Pb2ZrTiO6 (I4/m) by r2SCAN meta-GGA (remark: doubtful) → electron band mass 0.85 m_e
TaNBr (P3m1) by PBE+D3(BJ) → formation energy per atom -0.51 eV per atom
TiSnSe₄ (P2/m) by PBE+D3(BJ) → lattice parameter a 5.842 angstrom, cell parameter along the b axis 3.637 angstrom, c 6.580 angstrom, theoretical density 5.730 g/cm^3, average nearest-neighbor distance 2.596 angstrom, angle between the a and c axes of the conventional cell 90.29 °
In5AlPAs5 (P1), neutral P-on-In antisite (site 3 of 5), 24-atom cell by GGA-PBEsol → average outward breathing displacement of the defect's nearest neighbours -0.172 angstrom, largest displacement of a host atom 0.248 angstrom
HfTa₂NbC₄ (C2/m), neutral Hf antisite on the Ta site, 32 atoms/cell by r2SCAN+SOC → average DOS within approximately ±0.4 eV of the Fermi level 0.282 states/eV per atom
ordered PtGe₀.₅Si₀.₅, (100) surface slab, ~7 Å thick ({110} of the parent tetragonal lattice), outermost Ge replaced by Sn by GGA-PBEsol → average DOS within approximately ±0.2 eV of the Fermi level 0.340 states/eV per atom
zinc-blende GeC by GGA-PBE → direction-averaged optical dielectric constant 8.065, isotropically averaged refractive index n(λ → ∞) 2.840, birefringence n∥ − n⊥ relative to the optic axis 0.000
MnNi₂Al (Fm-3m) by GGA-PBEsol → lattice parameter a 5.713 angstrom, theoretical density 7.100 g/cm^3, average nearest-neighbor distance 2.474 angstrom, shortest interatomic distance d_min 2.474 angstrom [measured: a = 5.818 Å (powder, X-ray diffraction)]
(1 0 0)-oriented KH₂N surface (P4₂/ncm), 5.0 Å thin film by GGA-PBEsol → E_vac − E_VBM 3.46 eV
SnSb₂Te₄ (R-3m), ultrathin sheet, 1 monolayer by GGA-PBEsol → E_vac − E_VBM 5.00 eV
GeSi2N4 (P21/m), neutral Si vacancy (site 2 of 2), 28-atom cell, from the pure elements by PET-OMat-S (machine-learned potential) → formation enthalpy 11.23 eV
Cd2Zn3S4Se (R3m), neutral Se interstitial, 40-atom cell, from the pure elements by GGA-PBE → formation enthalpy 1.88 eV
W₂MoS₆ (Cm), ultrathin sheet, number of layers: 2 by GGA-PBE → calculated E_gap 1.29 eV
ScGe₂SbTe₅ (P3m1), neutral vacant Sb site, vs. pure elements, 36 atoms/cell by DFT-LDA → formation enthalpy 1.26 eV
In₃P₂Sb (P3m1), As-on-P substitution (site 1 of 2), 1 of 8 replaced by HSE06 hybrid DFT → calculated highest occupied to lowest unoccupied eigenvalue gap 0.160 eV
(1 0 0)-oriented orthorhombic PdGe surface, 8.6 Å thin film by optB88-vdW → γ_surf 1.40 J m-2
(11-20)-oriented Ga₂CO surface (R3m), 8.2 Å thin film by SevenNet-l3i5 (machine-learned potential) → γ_surf 1.16 J m-2
tetragonal Fe2B (I4/mcm), (101) surface, 8.0 Å film by r2SCAN+rVV10 → average DOS within approximately ±0.2 eV of the Fermi level 0.434 states/eV per atom, spin polarisation of the electronic states near the Fermi level -33.51 %, maximum local spin moment 2.795 Bohr magnetons
In₄PSbAs₂ (Pmm2) by GGA-PBEsol → highest zone-center phonon frequency of the computed cell 301.2 cm-1, mixing energy relative to In₄PSb₃ and In₄PAs₃ in the Pmm2 structure 5.842 meV per atom
α-quartz SiO2 (P3121), (0001) surface, 5.5 Å film by MACE-MPA-0 (machine-learned potential) → γ_surf 2.20 J m-2 [measured: SiO2 (quartz, P3121): mean surface energy = 0.78 J/m² (powder)]
TaMoS₂Se₂ (P3m1), P-on-Se substitution (next to 3 Mo), 1 of 8 replaced by r2SCAN meta-GGA (remark: doubtful: it includes the strain energy of another functional's geometry) → substitution energy 1.42 eV
rutile TiO2 (P42/mnm), (001) surface, 4.4 Å film by rigid-ion Morse (force field) → γ_surf 2.40 J m-2 [measured: TiO2 (rutile, P42/mnm): mean surface energy = 2.2 J/m² (anhydrous surface)]
rutile GeO2 (P42/mnm), (110) surface, 12.5 Å film by HSE06@PBE → CBM depth below vacuum 6.20 eV
TiVZn₆ (P4/mmm), neutral vanadium antisite on the Zn site (next to 4 Ti and 8 Zn), 32 atoms/cell by GGA-PBE → average outward breathing displacement of the defect's nearest neighbours -0.023 angstrom, largest displacement of a host atom 0.067 angstrom
As₂Se₃ (C2/m), ultrathin sheet, number of layers: 4 by PET-OMAD-S+D3(BJ) (machine-learned potential) → cleavage energy Ecl 0.85 J m-2
Th₂Sn₃Bi₃ (R-3m), Sb-on-Sn substitution, 1 of 12 replaced by GGA-PBEsol → substitution energy -0.02 eV
ordered Mo₀.₇₅W₀.₂₅O₃ (P1) by PBE+rVV10L+U → harmonic mean of the directional hole effective masses 4.015 m_e, mixing energy relative to WO₃ and MoO₃ in the P21/c structure 2.106 meV per atom
BN (P-6m2), sheet, 4 layers by GGA-PBEsol (remark: doubtful) → CBM depth below vacuum 1.69 eV [measured: BN (cubic, F-43m): electron affinity = -0.3 eV]
ordered InSe₀.₅S₀.₅ (R3m), ultrathin sheet, number of layers: 4 by PBE+D3 → harmonic mean of the directional hole effective masses 2.469 m_e
monoclinic GaAlO3 (C2/m), (001) surface, 11.0 Å film by PBE0@PBE → CBM depth below vacuum 4.38 eV
(0 1 0)-oriented BiSb surface (P2₁/m), 6.7 Å thin film by GGA-PBE → CBM depth below vacuum 4.28 eV
WSeS (C2/m), ultrathin sheet, number of layers: 4 by r2SCAN+D3(BJ) → E_vac − E_VBM 5.12 eV